{"compound": "cubic Hg3Te2Cl2", "space_group": "I213", "method": "DFT (r2SCAN)", "net spin moment [μB/atom]": 0.00}
{"compound": "tetragonal BaSc4Au3Sn", "space_group": "P4/nmm", "method": "DFT (r2SCAN)", "net spin moment [μB/atom]": 0.00}
{"compound": "Zr2Ta3Si4", "space_group": "P21/c", "method": "r²SCAN+rVV10", "net spin moment [μB/atom]": 0.00}
{"compound": "1T-silicon ditelluride", "method": "r²SCAN+D4", "net spin moment [μB/atom]": 0.00}
{"compound": "rhombohedral Ca2PbZr3N4", "space_group": "R-3m", "method": "DFT (r2SCAN)", "net spin moment [μB/atom]": 0.00}
{"compound": "GaGeTe", "space_group": "R-3m", "method": "r²SCAN+rVV10", "net spin moment [μB/atom]": 0.00}
{"compound": "YRuB2", "space_group": "Pnma", "method": "DFT (PBE)", "net spin moment [μB/atom]": 0.00}
{"compound": "tetragonal HfSiS", "space_group": "P4/nmm", "method": "r²SCAN+rVV10", "net spin moment [μB/atom]": 0.00}
{"compound": "orthorhombic ZnBe2O3", "space_group": "Imm2", "method": "DFT (r2SCAN)", "net spin moment [μB/atom]": 0.00}
{"compound": "monoclinic TlOCl (thallium oxychloride)", "space_group": "C2/m", "method": "r²SCAN+rVV10", "net spin moment [μB/atom]": 0.00}
{"compound": "delafossite YCuO2", "space_group": "R-3m", "method": "r²SCAN+rVV10", "net spin moment [μB/atom]": 0.00}
{"compound": "cubic Ti2TcCo", "space_group": "Fm-3m", "method": "DFT (r2SCAN)", "net spin moment [μB/atom]": 0.00}
{"compound": "trigonal K26Si6O25", "space_group": "P3", "method": "DFT (r2SCAN)", "net spin moment [μB/atom]": 0.00}
{"compound": "Te3I", "space_group": "P4/nmm", "method": "rev-vdW-DF2", "net spin moment [μB/atom]": 0.00}
{"compound": "parkerite-type Pd3Bi2Se2", "method": "DFT (r2SCAN)", "net spin moment [μB/atom]": 0.00}
{"compound": "tetragonal AgTaF6 (silver hexafluorotantalate)", "space_group": "P42/mcm", "method": "DFT (r2SCAN)", "net spin moment [μB/atom]": 0.00}
{"compound": "ZrHg", "space_group": "P4/mmm", "method": "DFT (PBE)", "net spin moment [μB/atom]": 0.00}
{"compound": "tetragonal ScVGe", "space_group": "I4/mmm", "method": "DFT (r2SCAN)", "net spin moment [μB/atom]": 0.00}
{"compound": "α-sodium ferrite", "space_group": "R-3m", "method": "r²SCAN+U", "net spin moment [μB/atom]": 0.00, "measured": "saturation moment per atom 1.25 μB (in a saturating field, pulsed-field magnetization to 25 T)"}
{"compound": "Sr2ScGaO5", "space_group": "Ima2", "method": "DFT (r2SCAN)", "net spin moment [μB/atom]": 0.00}
{"compound": "Tl2ZrB6O12", "space_group": "R-3", "method": "r²SCAN+rVV10", "net spin moment [μB/atom]": 0.00}
{"compound": "orthorhombic ZnAl2S4 (zinc thioaluminate)", "space_group": "Pmm2", "method": "DFT (r2SCAN)", "net spin moment [μB/atom]": 0.00}
{"compound": "rhombohedral ErCuH", "space_group": "R-3m", "method": "DFT (r2SCAN)", "remark": "4f moments left out", "net spin moment [μB/atom]": 0.00}
{"compound": "orthorhombic Mn3Fe6Ga3Ge2", "space_group": "Amm2", "method": "DFT (r2SCAN)", "remark": "the magnetic order is undecided", "net spin moment [μB/atom]": 1.30}
{"compound": "clinopyroxene CaZnGe2O6", "method": "DFT (r2SCAN)", "net spin moment [μB/atom]": 0.00}
{"compound": "cubic Cu3PaS4", "space_group": "P-43m", "method": "r²SCAN+rVV10", "net spin moment [μB/atom]": 0.00}
{"compound": "orthorhombic LaYNiI", "space_group": "Pnma", "method": "r²SCAN+rVV10", "net spin moment [μB/atom]": 0.00}
{"compound": "CdCl2", "space_group": "R-3m", "method": "r²SCAN+D4", "net spin moment [μB/atom]": 0.00}
{"compound": "monoclinic Tl3SbTeS2", "space_group": "Cm", "method": "HSE06+D3", "net spin moment [μB/atom]": 0.00}
{"compound": "rhombohedral Ba2MgC6O6N6", "space_group": "R-3", "method": "DFT (r2SCAN)", "net spin moment [μB/atom]": 0.00}
{"compound": "rhombohedral K2SiF6 (potassium hexafluorosilicate)", "space_group": "R-3m", "method": "DFT (r2SCAN)", "net spin moment [μB/atom]": 0.00}
{"compound": "rhombohedral Lu2MgSe4", "space_group": "R-3m", "method": "DFT (r2SCAN)", "net spin moment [μB/atom]": 0.00}